First-principles data

PBEsol gives TlAlNP (space group R3m) an atomic volume of 17 Å³ per atom.

PBEsol gives tetragonal PbSiGe₂ (space group P4̄m2) an atomic volume of 26 Å³ per atom.

GFN1-xTB (tight binding) gives hexagonal MoSSe (space group P6̄m2) (remark: doubtful: it relaxed to a cell whose proportions differ from the given one's by over 8%) an atomic volume of 19 Å³ per atom.

GFN1-xTB (tight binding) gives 10H-SiC (space group P3m1) (pressurized to 15 GPa) an atomic volume of 11 Å³ per atom. In the lab, SiC (P3m1) at ambient pressure shows a volume of 10.34 Å³/atom (diffraction).